Task: estimate the GW (G0W0 from PBE) result for tetragonal Ga4Pb4GeS12 (P-42_1c) ((001) in-plane biaxial strain of +3.6%).
Answer: computed direct gap Eg,dir 3.188 eV
In the lab, unstrained Ga4Pb4GeS12 (P-421c) shows a band gap of 2.35 eV (optical spectrum).

Q: What does hybrid DFT (HSE06) give for monoclinic Sn6Ag3Ni2Co (Pm) (in the unit cell of CoNi2Ag3Al6)?
A: The computed energy band gap is 0.00 eV.

Q: What does DFT (r2SCAN) give for monoclinic WHfO5 (Pm) ((001) in-plane biaxial strain of +2%)?
A: The strain energy is 12.46 meV atom⁻¹ and the average in-plane normal stress (+ tensile, − compressive) is 7.878 GPa.

Q: What does DFT (r2SCAN) give for monoclinic BaSF (C2/m)?
A: The formation energy from the elements is -2.96 eV per atom.

Q: What does GW (G0W0 from HSE06) give for HgScAlSe2Te2 (C2)?
A: The computed direct gap Eg,dir is 2.399 eV.

Q: What does hybrid DFT (HSE06) give for trigonal Cd3Au4Zr2 (P-3m1)?
A: The computed energy band gap is 0.00 eV.

Task: estimate the hybrid DFT (HSE06) result for cubic SnSTe (F-43m) (remark: doubtful).
Answer: computed energy band gap 0.30 eV

Q: What does PET-OMat-S (machine-learned potential) give for tetragonal SnAuCu2 (P4/mmm) (remark: without LO-TO splitting)?
A: The highest optical phonon frequency at Γ is 169 cm⁻¹.

Q: What does DFT (r2SCAN) give for monoclinic Sn6Ag2AuPd (P2) (-0.8% axial strain in the [100] direction)?
A: The cell volume per atom is 23.4 Å^3/atom.

Task: estimate the DFT (r2SCAN) result for hexagonal Ni2Nb (P6_3/mmc) ((0001) in-plane biaxial strain of -2%).
Answer: unit-cell parameter a 4.666 Å, lattice constant c 7.867 Å, volumetric mass density 9.418 g/cc, mean nearest-neighbor separation 2.465 Å, minimum distance from Ni to its nearest neighbors 2.314 Å and longest center-to-vertex distance in the Ni coordination polyhedron 2.390 Å

Task: estimate the rev-vdW-DF2 result for L12 Pd3Y (Pm-3m).
Answer: lowest Γ-point phonon frequency excluding acoustic modes (imaginary reported as negative) 124.8 cm⁻¹

Task: estimate the hybrid DFT (HSE06) result for cubic CoRb3H6 (Fm-3m) ((111) in-plane biaxial strain of +1.2%).
Answer: photon energy at which the absorption coefficient reaches 10 μm⁻¹ 5.230 eV, spectral reflectance at 589 nm 8.201 %, real refractive index (589 nm) 1.803, extinction coefficient at 589 nm 0.000, real refractive index (193 nm) 1.929 and extinction coefficient at 193 nm 1.171